Relaxed structures from a DFT study of interstitial Co in HfO2 (P42/nmc)

They can include metastable forms and reference structures, such as a clean host or a free molecule. Learned potentials proposed many of the starting structures, and made any amorphous part.

A periodic cell (CoHf48O96, charge +5), relaxed in r2SCAN:
145
Lattice="0 -7.1528 10.4038 7.1528 -10.7293 0 7.1528 10.7293 0" pbc="T T T"
O 4.472 0.647 0.211
O 11.614 1.064 0.244
O 4.464 -6.211 0.253
O 8.253 -6.201 0.312
O 4.477 -2.706 0.256
O 8.335 -2.738 0.347
O 11.619 -2.43 0.297
O 0.98 0.937 0.316
O 7.962 0.943 0.31
O 7.84 4.535 0.311
O 7.757 7.995 0.341
Hf 8.073 -8.044 1.345
Hf 4.466 -4.439 1.328
Hf 0.881 -0.873 1.311
Hf 8.051 -0.874 1.304
Hf 11.619 -0.665 1.335
Hf 4.466 2.354 1.331
Hf 8.016 2.686 1.345
Hf 7.974 -4.45 1.408
Hf 11.618 -4.153 1.373
Hf 4.463 -1.024 1.413
Hf 11.62 2.777 1.364
Hf 8.11 6.287 1.417
O 4.471 4.465 1.451
O 6.261 -8.005 2.329
O 9.811 -4.409 2.308
O 2.657 -0.837 2.305
O 6.272 -0.823 2.296
O 9.824 2.728 2.33
O 6.271 6.325 2.306
O 9.843 -8.051 2.417
O 2.728 -4.425 2.392
O 6.206 -4.44 2.393
O 9.85 -0.875 2.376
O 13.386 -0.877 2.376
O 6.245 2.67 2.417
O 4.461 0.889 2.839
O 8.013 -9.802 2.895
O 4.464 -6.278 2.887
O 8.006 -6.219 2.888
O 0.926 -2.687 2.905
O 7.999 -2.683 2.901
O 11.616 -2.697 2.91
O 4.468 -2.637 2.911
O 8.073 0.927 2.891
O 11.618 0.936 2.886
O 4.469 4.537 2.933
O 8.08 4.52 2.893
Hf 6.257 -9.896 3.93
Hf 2.702 -6.365 3.938
Hf 6.23 -6.357 3.932
Hf 9.798 -2.689 3.889
Hf 13.432 -2.686 3.895
Hf 9.825 0.824 3.931
Hf 2.64 0.931 3.897
Hf 6.287 0.928 3.888
Hf 9.72 -6.258 3.955
Hf 2.673 -2.79 3.972
Hf 6.255 -2.79 3.97
Hf 6.37 4.47 3.959
O 9.783 -4.451 4.929
O 13.468 -4.455 4.93
O 2.76 -0.908 4.868
O 6.168 -0.911 4.864
O 6.37 -11.657 4.985
O 6.324 -8.117 4.953
O 9.802 -8.019 4.979
O 2.689 -4.59 4.983
O 6.239 -4.585 4.983
O 9.729 -0.935 4.989
O 9.761 2.604 4.953
O 6.283 2.705 4.979
O 11.621 -6.236 5.395
O 4.465 1 5.407
O 4.468 -9.9 5.464
O 8.156 -9.884 5.521
O 4.463 -6.396 5.468
O 8.076 -6.285 5.487
O 4.462 -2.824 5.511
O 1.019 -2.712 5.498
O 7.916 -2.711 5.493
O 11.632 -2.68 5.464
O 7.934 0.836 5.513
O 8.011 4.437 5.492
Hf 4.465 -0.885 6.114
Hf 8.068 -11.667 6.541
Hf 8.084 -8.075 6.487
Hf 11.617 -7.971 6.479
Hf 4.465 -4.65 6.498
Hf 0.907 -4.495 6.511
Hf 8.022 -4.494 6.513
Hf 11.616 -4.467 6.465
Hf 8.008 -0.942 6.539
Hf 11.612 -0.931 6.505
Hf 7.999 2.642 6.488
Hf 4.465 -8.153 6.564
O 6.238 -11.607 7.536
O 2.628 -8.168 7.537
O 6.301 -8.179 7.533
O 9.849 -4.521 7.508
O 13.384 -4.514 7.512
O 2.953 -1.306 7.483
O 5.984 -1.302 7.48
O 9.833 -0.878 7.54
O 9.852 -8.128 7.582
O 2.705 -4.399 7.584
O 6.227 -4.398 7.583
O 6.229 2.609 7.581
O 7.94 -13.408 8.044
O 11.616 -6.285 8.05
O 8.143 -2.684 8.041
O 8.157 -10.065 8.13
O 4.46 -9.85 8.088
O 4.468 -6.345 8.054
O 8.017 -6.256 8.083
O 0.91 -6.248 8.09
O 11.611 -2.676 8.059
O 7.925 0.688 8.118
O 4.468 0.768 8.155
Co 4.468 -1.053 8.686
Hf 2.643 -9.882 9.041
Hf 6.279 -9.888 9.041
O 4.468 -2.869 8.973
Hf 6.198 -13.357 9.1
Hf 9.821 -6.121 9.083
Hf 13.41 -6.124 9.079
Hf 2.474 -2.842 9.142
Hf 6.46 -2.84 9.145
Hf 9.877 -2.62 9.11
Hf 9.822 -9.623 9.223
Hf 2.664 -6.358 9.161
Hf 6.264 -6.358 9.163
Hf 6.26 1.113 9.224
O 10.26 -11.646 9.972
O 5.83 -0.913 9.972
O 6.382 -15.104 10.127
O 2.477 -8.166 10.111
O 6.474 -8.167 10.1
O 9.699 -4.371 10.128
O 6.351 -11.619 10.188
O 9.796 -7.863 10.178
O 13.436 -7.86 10.182
O 2.814 -4.554 10.228
O 6.124 -4.551 10.228
O 9.741 -0.88 10.191

A periodic cell (CoHf48O96, charge +6, atomic moments summing to 1 μB), relaxed in r2SCAN:
145
Lattice="0 -7.1528 10.4038 7.1528 -10.7293 0 7.1528 10.7293 0" pbc="T T T"
O 4.345 -6.244 0.204
O 8.178 -6.242 0.204
O 11.635 -2.565 0.205
O 4.471 0.836 0.22
O 8.046 0.837 0.217
O 0.959 0.962 0.241
O 11.542 0.961 0.246
O 8.035 8.166 0.207
O 4.393 -2.728 0.271
O 8.116 -2.729 0.271
O 4.564 4.478 0.337
O 7.952 4.481 0.334
Hf 11.616 -4.36 1.219
Hf 8.046 6.372 1.218
Hf 8.04 -8 1.277
Hf 4.432 -4.491 1.305
Hf 8.075 -4.49 1.312
Hf 4.351 -0.927 1.257
Hf 8.155 -0.925 1.252
Hf 0.862 -0.794 1.265
Hf 11.644 -0.797 1.267
Hf 4.424 2.63 1.305
Hf 8.085 2.63 1.301
Hf 11.626 2.731 1.277
O 6.256 -8.113 2.332
O 9.793 -8.094 2.308
O 2.635 -4.481 2.298
O 6.252 -4.459 2.284
O 9.875 -4.486 2.297
O 2.632 -0.957 2.318
O 6.255 -0.972 2.287
O 9.873 -0.957 2.317
O 13.408 -0.888 2.319
O 9.869 2.635 2.303
O 6.256 2.672 2.344
O 6.254 6.19 2.288
O 4.495 -6.29 2.82
O 8.011 -6.289 2.817
O 0.83 -2.743 2.796
O 11.675 -2.737 2.791
O 4.471 0.889 2.782
O 8.034 0.892 2.781
O 8.048 -9.894 2.869
O 8.062 -2.751 2.89
O 4.445 -2.742 2.893
O 11.615 0.831 2.869
O 4.442 4.367 2.903
O 8.07 4.371 2.894
Hf 6.256 -9.956 3.839
Hf 6.252 -3.011 3.804
Hf 2.597 -2.721 3.776
Hf 9.908 -2.719 3.776
O 6.256 -0.897 3.767
Hf 2.705 0.874 3.848
Hf 9.804 0.875 3.843
Hf 6.259 4.579 3.762
Hf 6.254 -6.513 3.882
Hf 2.691 -6.305 3.887
Hf 9.82 -6.306 3.889
Hf 13.403 -2.744 3.869
Hf 6.253 1.22 3.861
O 3.004 -4.424 4.845
O 9.49 -4.425 4.835
O 9.913 -8.121 4.895
O 6.245 -4.731 4.909
O 2.88 -0.972 4.897
O 9.614 -0.969 4.889
O 9.734 2.61 4.887
O 6.252 -11.704 4.95
O 6.245 -8.246 4.972
O 13.394 -4.479 4.95
O 6.246 2.933 4.991
O 4.432 -6.475 5.422
O 8.06 -6.474 5.418
O 0.986 -2.719 5.402
O 11.514 -2.717 5.399
O 4.616 0.96 5.38
O 7.88 0.964 5.381
O 4.337 -9.959 5.472
O 8.163 -9.957 5.474
O 11.353 -6.146 5.508
O 8.283 4.586 5.497
O 7.598 -2.653 5.636
O 4.913 -2.649 5.639
Hf 11.604 -7.952 6.444
Hf 4.439 -4.715 6.367
Hf 8.075 -4.716 6.369
Hf 8.063 2.782 6.443
Hf 7.986 -11.708 6.489
Hf 4.477 -8.218 6.523
Hf 8.044 -8.213 6.525
Hf 11.68 -0.98 6.491
Hf 4.229 -0.723 6.471
Hf 8.282 -0.716 6.473
Hf 0.914 -4.434 6.566
Hf 11.604 -4.436 6.564
O 6.256 -0.718 6.699
Co 6.259 -2.491 6.89
O 6.255 -4.226 7.414
O 6.256 -11.639 7.546
O 2.674 -8.042 7.522
O 9.841 -8.042 7.528
O 13.41 -4.467 7.53
O 2.793 -4.231 7.469
O 9.72 -4.241 7.465
O 9.72 -11.644 7.566
O 6.259 -8.037 7.581
O 9.945 -0.9 7.565
O 6.258 2.769 7.556
O 4.524 -6.14 8.018
O 7.993 -6.147 8.017
O 4.487 0.827 8.011
O 8.026 0.828 8.013
O 8.022 -13.438 8.058
O 4.491 -9.801 8.094
O 8.027 -9.806 8.094
O 0.95 -6.136 8.068
O 11.572 -6.136 8.072
O 11.635 -2.706 8.055
O 4.765 -2.236 8.112
O 7.757 -2.244 8.11
Hf 13.416 -6.161 9.043
Hf 6.249 -13.395 9.098
Hf 6.26 -9.871 9.133
Hf 2.67 -9.818 9.103
Hf 9.847 -9.818 9.104
Hf 2.742 -6.246 9.109
Hf 9.78 -6.243 9.11
Hf 2.678 -2.655 9.075
Hf 9.816 -2.655 9.068
Hf 6.256 1.081 9.111
Hf 6.259 -6.39 9.18
Hf 6.255 -2.691 9.515
O 6.256 -11.653 10.147
O 9.98 -11.607 10.103
O 2.722 -8.022 10.122
O 9.792 -8.025 10.124
O 13.409 -7.912 10.145
O 2.82 -4.44 10.084
O 9.69 -4.435 10.076
O 9.691 -0.88 10.105
O 6.257 -0.743 10.102
O 6.255 -15.143 10.157
O 6.258 -8.127 10.242
O 6.258 -4.585 10.167

A periodic cell (CoHf20O40, charge +1, atomic moments summing to 2 μB), relaxed in r2SCAN with forces of up to 0.12 eV/Å left:
61
Lattice="3.5764 7.1528 -5.2019 3.5764 7.1528 5.2019 7.1528 -3.5764 -5.2019" pbc="T T T"
O 9.791 2.693 -8.022
O 8.013 4.497 -7.52
Hf 6.262 4.501 -6.455
Hf 9.803 4.466 -6.518
O 6.256 6.375 -5.609
O 6.266 2.67 -5.45
O 9.835 2.701 -5.45
O 9.869 6.207 -5.42
O 13.406 9.796 -5.45
O 8.105 0.89 -4.918
O 4.528 4.48 -4.942
O 7.996 4.481 -4.918
O 11.563 8.065 -4.919
O 8.261 8.043 -4.827
Co 6.262 8.05 -4.359
Hf 4.542 2.679 -3.93
Hf 8.053 2.685 -3.922
Hf 4.363 6.209 -3.867
Hf 11.631 6.269 -3.944
Hf 11.627 9.839 -3.887
Hf 8.161 9.889 -3.868
Hf 7.933 -0.849 -3.833
Hf 8.172 6.219 -3.832
O 2.706 2.648 -2.989
O 6.254 6.383 -3.016
O 6.272 9.712 -3.015
O 9.799 2.631 -2.856
O 6.304 2.737 -2.857
O 6.199 -0.9 -2.805
O 9.904 6.266 -2.804
O 9.885 9.825 -2.821
O 4.555 0.939 -2.361
O 8.038 0.816 -2.313
O 4.467 4.513 -2.338
O 8.065 4.552 -2.313
O 8.091 8.028 -2.264
O 11.666 8.021 -2.318
O 4.434 8.065 -2.264
O 8.06 11.584 -2.338
Hf 2.688 0.897 -1.64
Hf 2.688 4.447 -1.253
Hf 6.258 4.438 -1.327
Hf 6.262 8.05 -1.285
Hf 9.875 8.058 -1.317
Hf 6.268 11.662 -1.326
Hf 6.274 0.87 -1.223
Hf 9.83 4.502 -1.224
O 2.69 2.57 -0.408
O 6.29 6.215 -0.362
O 6.233 9.884 -0.364
O 6.273 2.729 -0.248
O 9.811 6.317 -0.217
O 4.417 4.466 0.261
O 8.116 4.459 0.283
O 4.551 8.034 0.291
O 7.973 8.064 0.291
O 0.686 0.903 0.376
Hf 4.407 6.267 1.271
Hf 8.049 6.254 1.259
O 6.243 6.294 2.215
O 4.397 8.005 2.842

A periodic cell (CoHf20O40, charge +7, net moment 2 μB), relaxed in HSE06 with forces of up to 0.33 eV/Å left:
61
Lattice="3.5764 7.1528 -5.2019 3.5764 7.1528 5.2019 7.1528 -3.5764 -5.2019" pbc="T T T"
O 10.018 6.154 -7.933
O 8.198 4.302 -7.659
Hf 6.39 4.326 -6.473
Hf 9.844 4.672 -6.429
O 6.38 6.239 -5.527
O 13.463 9.937 -5.501
O 6.288 2.573 -5.342
O 9.788 6.361 -5.343
O 4.606 4.414 -5.174
O 8.174 4.379 -5.084
O 8.062 8.022 -5.111
O 11.668 8.133 -5.07
O 8.241 1.019 -5.015
Hf 4.552 6.282 -4.419
Hf 8.122 -0.752 -4.018
Hf 4.518 2.611 -4.03
Hf 8.149 6.21 -3.983
Hf 11.716 6.427 -3.889
Hf 7.954 9.591 -3.874
Hf 11.487 9.881 -3.918
Hf 4.683 -0.883 -3.816
Hf 7.986 2.712 -3.803
O 9.87 2.77 -2.926
O 3.169 5.701 -2.941
O 5.93 5.75 -2.924
O 2.796 2.789 -2.771
O 9.899 6.337 -2.804
O 6.23 2.876 -2.74
O 6.183 9.819 -2.703
O 9.731 9.825 -2.733
O 4.641 0.921 -2.515
O 8.19 4.579 -2.493
O 7.902 7.902 -2.51
O 11.561 8.175 -2.483
O 8.003 1.016 -2.447
O 8.086 11.735 -2.36
O 4.51 7.709 -2.312
Co 4.527 6.027 -1.738
Hf 2.856 0.915 -1.399
O 4.534 4.363 -1.355
Hf 9.972 4.615 -1.35
Hf 9.726 8.037 -1.412
Hf 6.287 0.983 -1.258
Hf 2.46 4.356 -1.32
Hf 6.611 4.389 -1.284
Hf 6.163 11.736 -1.339
Hf 6.274 8.297 -1.196
O 3.168 6.255 -0.516
O 5.874 6.263 -0.493
O 9.921 6.383 -0.162
O 2.795 2.712 -0.138
O 6.278 2.723 -0.078
O 6.33 9.991 -0.138
O 0.982 1.029 0.114
O 7.92 7.981 0.111
O 8.069 4.579 0.169
O 4.507 8.288 0.17
O 4.504 4.509 1.392
Hf 4.546 6.591 1.36
O 6.401 6.362 2.248
O 4.583 8.143 2.777

A periodic cell (CoHf20O40, charge +6, net moment 1 μB), relaxed in HSE06 with forces of up to 0.27 eV/Å left:
61
Lattice="3.5764 7.1528 -5.2019 3.5764 7.1528 5.2019 7.1528 -3.5764 -5.2019" pbc="T T T"
O 9.715 2.59 -7.924
O 8.018 4.377 -7.479
Hf 9.897 4.458 -6.602
O 6.23 6.223 -6.616
Hf 6.193 4.142 -6.541
O 6.232 2.436 -5.375
O 9.638 6.158 -5.412
O 13.414 9.738 -5.381
O 9.732 2.786 -5.33
O 7.947 8.037 -5.065
O 8.12 0.808 -5.048
O 11.546 7.942 -5.026
O 4.862 4.459 -4.715
O 7.57 4.468 -4.703
Hf 4.477 2.448 -3.988
Hf 8.03 2.493 -3.96
Hf 8.033 -0.962 -3.945
Hf 4.174 6.346 -3.921
O 6.208 6.398 -3.851
Hf 8.241 6.367 -3.891
Hf 11.737 6.283 -3.791
Hf 11.513 9.715 -3.837
Hf 7.898 9.822 -3.81
Co 6.213 4.679 -3.465
O 6.227 2.951 -2.867
O 6.302 -1.008 -2.779
O 9.696 2.846 -2.754
O 9.743 9.742 -2.77
O 2.829 2.818 -2.698
O 9.908 6.151 -2.74
O 6.112 9.804 -2.703
O 4.53 0.89 -2.49
O 7.895 0.972 -2.456
O 4.5 7.879 -2.451
O 7.954 7.95 -2.424
O 11.588 7.981 -2.386
O 4.78 4.948 -2.266
O 7.61 4.982 -2.26
O 7.919 11.512 -2.24
Hf 6.07 11.615 -1.373
Hf 2.764 1.144 -1.319
Hf 9.941 4.437 -1.294
Hf 9.762 7.89 -1.329
Hf 6.186 0.787 -1.192
Hf 2.637 4.543 -1.229
Hf 6.224 8.129 -1.189
Hf 6.197 4.448 -0.819
O 6.18 2.565 -0.101
O 2.688 2.724 -0.101
O 9.792 6.193 -0.149
O 6.13 6.321 -0.06
O 6.386 9.906 -0.119
O 0.874 0.88 0.074
O 7.979 7.908 0.146
O 4.448 8.171 0.144
O 8.017 4.38 0.304
O 4.365 4.502 0.338
Hf 8.146 6.171 1.326
Hf 4.343 6.418 1.261
O 6.221 6.142 2.342
O 4.569 8.059 2.734

A periodic cell (CoHf20O40, charge +5), relaxed in HSE06 with forces of up to 0.20 eV/Å left:
61
Lattice="3.5764 7.1528 -5.2019 3.5764 7.1528 5.2019 7.1528 -3.5764 -5.2019" pbc="T T T"
O 8.192 4.318 -7.637
Hf 6.407 4.306 -6.456
Hf 9.885 4.654 -6.462
O 6.368 6.229 -5.562
O 13.445 9.93 -5.519
O 6.298 2.556 -5.355
O 9.772 6.34 -5.376
O 4.615 4.414 -5.109
O 8.146 4.37 -5.06
O 8.045 7.995 -5.096
O 8.261 0.976 -4.974
O 11.689 8.11 -5.041
Hf 4.533 6.288 -4.351
Hf 8.135 -0.818 -3.994
Hf 4.512 2.607 -4
Hf 8.056 6.176 -3.961
Hf 11.695 6.418 -3.868
Hf 7.997 9.591 -3.897
Hf 11.577 9.866 -3.897
Hf 8.005 2.685 -3.808
O 3.076 5.805 -2.96
O 6.005 5.833 -2.961
O 9.878 2.761 -2.927
O 6.391 -0.937 -2.77
O 2.774 2.783 -2.792
O 6.249 2.851 -2.769
O 9.863 6.328 -2.833
O 9.765 9.825 -2.739
O 6.241 9.877 -2.729
O 4.615 0.947 -2.487
O 8.173 4.552 -2.467
O 7.918 7.932 -2.502
O 8.015 1.004 -2.404
O 4.516 7.889 -2.374
O 11.564 8.144 -2.444
O 8.113 11.753 -2.327
Co 4.529 6.098 -1.757
Hf 2.826 0.909 -1.394
Hf 9.947 4.586 -1.375
Hf 9.736 8.022 -1.414
Hf 6.277 0.955 -1.258
O 4.531 4.317 -1.348
Hf 2.532 4.383 -1.302
Hf 6.528 4.393 -1.278
Hf 6.177 11.708 -1.331
Hf 6.251 8.273 -1.233
O 3.155 6.279 -0.482
O 5.898 6.286 -0.479
O 9.923 6.352 -0.196
O 6.346 9.968 -0.164
O 2.791 2.685 -0.142
O 6.301 2.685 -0.076
O 0.984 1.002 0.081
O 7.946 7.987 0.123
O 8.045 4.564 0.191
O 4.511 8.304 0.167
Hf 4.544 6.589 1.307
O 4.537 4.511 1.433
Hf 8.228 6.279 1.352
O 6.391 6.401 2.227
O 4.558 8.144 2.752

A periodic cell (CoHf20O40, charge +4, net moment 1 μB), relaxed in HSE06 with forces of up to 0.18 eV/Å left:
61
Lattice="3.5764 7.1528 -5.2019 3.5764 7.1528 5.2019 7.1528 -3.5764 -5.2019" pbc="T T T"
O 9.725 2.584 -7.884
O 8.032 4.524 -7.577
Hf 6.253 4.501 -6.479
Hf 9.785 4.486 -6.473
O 6.291 6.536 -5.692
O 6.27 2.665 -5.386
O 9.803 2.686 -5.375
O 9.815 6.288 -5.365
O 13.459 9.895 -5.3
O 8.105 0.867 -4.963
O 4.558 4.514 -4.967
O 7.958 4.494 -4.976
O 11.657 8.094 -4.99
O 7.999 8.059 -4.788
Co 6.236 8.03 -4.507
Hf 4.594 2.641 -3.967
Hf 8.027 2.689 -3.967
Hf 11.614 6.305 -3.975
Hf 7.853 -0.831 -3.846
Hf 4.257 6.152 -3.767
Hf 8.223 6.187 -3.835
Hf 11.61 9.817 -3.831
Hf 8.23 9.903 -3.775
O 6.248 6.682 -3.248
O 6.242 9.371 -3.244
O 2.716 2.68 -3.052
O 6.173 -0.889 -2.772
O 6.355 2.646 -2.753
O 9.903 6.203 -2.769
O 9.701 2.68 -2.748
O 9.911 9.896 -2.69
O 4.58 0.947 -2.446
O 4.514 4.519 -2.357
O 7.939 4.639 -2.369
O 11.609 7.954 -2.363
O 7.975 11.548 -2.366
O 8.132 0.669 -2.347
O 4.357 7.988 -2.26
O 8.143 8.042 -2.288
Hf 2.673 0.88 -1.903
Hf 6.338 0.857 -1.357
Hf 2.655 4.425 -1.27
Hf 9.728 4.468 -1.348
Hf 6.247 8.026 -1.32
Hf 9.852 8.007 -1.261
Hf 6.219 4.312 -1.203
Hf 6.274 11.743 -1.195
O 2.582 2.378 -0.484
O 6.251 6.181 -0.459
O 6.293 9.871 -0.453
O 9.841 6.196 -0.169
O 6.19 2.583 -0.102
O 4.361 4.396 0.234
O 7.999 4.38 0.201
O 8.014 8.009 0.249
O 4.516 8.05 0.269
O 0.901 0.852 0.447
Hf 8.034 6.177 1.212
Hf 4.31 6.265 1.26
O 6.204 6.226 2.147
O 4.338 7.94 2.777

A periodic cell (CoHf20O40, charge +1, net moment 2 μB), relaxed in HSE06 with forces of up to 0.20 eV/Å left:
61
Lattice="3.5764 7.1528 -5.2019 3.5764 7.1528 5.2019 7.1528 -3.5764 -5.2019" pbc="T T T"
O 9.844 2.731 -8.071
O 8.036 4.462 -7.572
Hf 6.272 4.431 -6.48
Hf 9.87 4.465 -6.547
O 6.232 2.642 -5.463
O 9.863 2.714 -5.464
O 6.24 6.211 -5.52
O 13.489 9.817 -5.473
O 9.801 6.245 -5.448
O 8.055 0.935 -4.998
O 4.474 4.402 -5.016
O 8.04 4.422 -4.997
O 11.575 8.081 -4.964
O 7.929 8.034 -4.806
Hf 4.433 6.136 -3.973
Hf 8.091 9.947 -3.973
Hf 7.999 -0.79 -3.937
Hf 4.481 2.674 -3.857
Hf 8.051 2.679 -3.919
Hf 8.1 6.147 -3.937
Hf 11.632 6.32 -3.872
Hf 11.626 9.829 -3.884
Co 6.261 8.043 -3.463
O 6.256 6.049 -2.96
O 6.267 10.039 -2.962
O 2.668 2.604 -2.872
O 9.823 2.613 -2.863
O 6.278 2.743 -2.864
O 9.831 9.779 -2.868
O 6.269 -0.951 -2.842
O 9.829 6.311 -2.843
O 8.002 0.901 -2.371
O 4.417 4.438 -2.4
O 8.099 4.456 -2.37
O 11.641 8.049 -2.37
O 8.108 11.646 -2.401
O 4.52 0.92 -2.256
O 4.588 8.049 -2.215
O 7.934 8.04 -2.213
Hf 6.235 4.461 -1.379
Hf 6.288 11.625 -1.377
Hf 2.687 0.891 -1.309
Hf 6.294 0.885 -1.273
Hf 2.678 4.502 -1.281
Hf 9.806 4.471 -1.273
Hf 9.807 8.044 -1.347
Hf 6.261 8.041 -0.969
O 2.7 2.723 -0.318
O 6.187 2.693 -0.272
O 6.302 6.18 -0.221
O 9.873 6.263 -0.245
O 6.218 9.903 -0.222
O 8.098 4.428 0.238
O 4.468 4.529 0.188
O 1.013 0.899 0.396
O 8.012 8.024 0.371
O 4.507 8.062 0.369
Hf 8.043 6.19 1.331
Hf 4.465 6.258 1.342
O 6.275 6.33 2.33
O 4.428 8.016 2.945

A periodic cell (CoHf20O40, net moment 1 μB), relaxed in HSE06 with forces of up to 0.10 eV/Å left:
61
Lattice="3.5764 7.1528 -5.2019 3.5764 7.1528 5.2019 7.1528 -3.5764 -5.2019" pbc="T T T"
O 9.709 2.721 -7.998
O 8.017 4.556 -7.558
Hf 6.279 4.38 -6.476
Hf 9.798 4.388 -6.487
O 6.487 6.254 -5.705
O 6.208 2.602 -5.447
O 9.894 2.609 -5.446
O 9.824 6.143 -5.399
O 13.303 9.788 -5.409
O 8.057 4.333 -4.962
O 4.509 4.499 -4.966
O 8.099 0.845 -4.895
O 11.539 7.987 -4.879
O 8.251 8.004 -4.828
Co 6.23 7.88 -4.469
Hf 4.494 2.641 -3.976
Hf 8.078 -0.984 -3.859
Hf 8.101 6.098 -3.937
Hf 11.589 6.215 -3.859
Hf 11.558 9.816 -3.942
Hf 8.054 2.586 -3.83
Hf 4.291 6.17 -3.799
Hf 8.004 9.767 -3.808
O 6.233 6.34 -3.065
O 2.71 2.666 -2.904
O 6.24 2.885 -2.929
O 6.3 -0.888 -2.773
O 9.853 2.722 -2.839
O 9.797 6.322 -2.819
O 9.847 9.839 -2.822
O 6.23 10.168 -2.826
O 4.611 0.98 -2.389
O 4.395 4.542 -2.327
O 8.045 4.546 -2.333
O 4.436 8.049 -2.28
O 11.625 7.977 -2.288
O 8.127 11.744 -2.343
O 7.994 1.068 -2.248
O 8.011 8.178 -2.248
Hf 2.731 0.839 -1.669
Hf 6.226 4.377 -1.337
Hf 6.224 8.015 -1.27
Hf 9.814 7.987 -1.314
Hf 6.297 11.624 -1.317
Hf 6.284 0.794 -1.179
Hf 2.648 4.353 -1.22
Hf 9.814 4.427 -1.25
O 6.096 6.192 -0.432
O 2.639 2.5 -0.284
O 6.313 2.664 -0.271
O 6.279 9.848 -0.269
O 9.812 6.25 -0.212
O 4.419 4.347 0.25
O 0.664 0.797 0.347
O 8.017 4.474 0.251
O 4.488 8.031 0.294
O 7.967 7.981 0.267
Hf 4.454 6.166 1.202
Hf 8.168 6.217 1.31
O 6.284 6.434 2.101
O 4.409 8.135 2.882

A periodic cell (CoHf20O40, charge -1), relaxed in HSE06 with forces of up to 0.12 eV/Å left:
61
Lattice="3.5764 7.1528 -5.2019 3.5764 7.1528 5.2019 7.1528 -3.5764 -5.2019" pbc="T T T"
O 9.598 2.629 -7.966
O 7.964 4.507 -7.65
Hf 6.242 4.393 -6.514
Hf 9.674 4.366 -6.525
Hf 9.947 7.873 -6.378
O 6.693 6.248 -5.748
O 6.149 2.599 -5.534
O 9.988 2.629 -5.456
O 9.966 6.044 -5.389
O 13.267 9.797 -5.444
O 8.055 4.33 -5.022
O 4.556 4.577 -5
O 8.224 0.878 -4.864
O 8.613 8.031 -4.854
O 11.59 7.967 -4.862
O 7.541 -2.703 -4.727
Co 5.94 7.883 -4.42
Hf 4.484 2.682 -3.978
Hf 8.009 6.248 -3.988
Hf 11.504 9.873 -4.037
Hf 8.03 -0.935 -3.814
Hf 8.126 2.657 -3.832
Hf 4.188 6.195 -3.776
Hf 11.574 6.211 -3.774
Hf 7.86 9.596 -3.825
O 6.142 6.375 -3.161
O 6.273 2.943 -3.055
O 9.911 2.814 -2.854
O 9.801 9.781 -2.912
O 2.751 2.687 -2.829
O 9.764 6.289 -2.815
O 6.257 -0.912 -2.731
O 6.177 10.009 -2.69
O 4.671 1.015 -2.383
O 4.387 4.54 -2.355
O 8.027 4.573 -2.394
O 8.082 11.724 -2.378
O 8.056 1.054 -2.302
O 7.967 8.058 -2.26
O 11.61 7.858 -2.228
O 4.368 7.975 -2.171
Hf 2.789 0.832 -1.615
Hf 6.239 4.378 -1.431
Hf 9.783 8.006 -1.383
Hf 9.792 4.513 -1.257
Hf 6.31 11.635 -1.298
Hf 2.654 4.321 -1.211
Hf 6.169 8.062 -1.189
O 6.531 2.686 -0.46
O 6.076 6.155 -0.457
O 2.653 2.407 -0.167
O 9.788 6.378 -0.18
O 6.353 9.915 -0.216
O 4.418 4.234 0.227
O 8.053 4.552 0.209
O 7.87 8.006 0.294
O 4.725 8.02 0.468
Hf 4.498 6.081 1.154
Hf 8.146 6.264 1.3
O 6.273 6.404 2.154
O 4.453 8.255 3.063

A periodic cell (CoHf20O40, charge -1), relaxed in HSE06 with forces of up to 0.20 eV/Å left:
61
Lattice="3.5764 7.1528 -5.2019 3.5764 7.1528 5.2019 7.1528 -3.5764 -5.2019" pbc="T T T"
O 9.592 2.62 -7.961
O 7.965 4.509 -7.638
Hf 6.249 4.407 -6.504
Hf 9.681 4.377 -6.519
Hf 9.937 7.886 -6.381
O 6.682 6.275 -5.726
O 6.141 2.609 -5.537
O 9.984 2.641 -5.448
O 9.961 6.055 -5.387
O 13.271 9.796 -5.436
O 8.049 4.337 -5.016
O 4.548 4.575 -5.004
O 8.204 0.895 -4.87
O 8.588 8.038 -4.86
O 11.585 7.973 -4.865
O 7.576 -2.711 -4.731
Co 5.947 7.831 -4.427
Hf 4.485 2.684 -3.983
Hf 8.021 6.239 -3.971
Hf 11.501 9.877 -4.037
Hf 8.037 -0.926 -3.828
Hf 8.127 2.662 -3.825
Hf 4.19 6.181 -3.765
Hf 11.571 6.216 -3.781
Hf 7.876 9.626 -3.829
O 6.149 6.265 -3.124
O 6.272 2.938 -3.048
O 2.741 2.684 -2.851
O 9.797 9.78 -2.904
O 9.916 2.799 -2.847
O 9.765 6.276 -2.807
O 6.265 -0.913 -2.73
O 6.188 10.011 -2.698
O 4.667 1.014 -2.392
O 4.37 4.518 -2.36
O 8.044 4.55 -2.385
O 8.091 11.716 -2.382
O 8.054 1.046 -2.303
O 7.964 8.031 -2.274
O 4.374 7.949 -2.171
O 11.598 7.856 -2.236
Hf 2.787 0.855 -1.62
Hf 6.232 4.401 -1.445
Hf 9.781 8.011 -1.376
Hf 6.31 11.637 -1.305
Hf 2.64 4.343 -1.214
Hf 9.801 4.509 -1.25
Hf 6.171 8.067 -1.193
O 6.522 2.698 -0.454
O 6.085 6.164 -0.442
O 2.639 2.459 -0.208
O 9.801 6.37 -0.178
O 6.353 9.913 -0.224
O 4.422 4.25 0.222
O 8.062 4.555 0.218
O 7.883 8.006 0.286
O 4.718 8.023 0.459
Hf 4.499 6.09 1.159
Hf 8.148 6.268 1.307
O 6.276 6.407 2.161
O 4.452 8.244 3.049
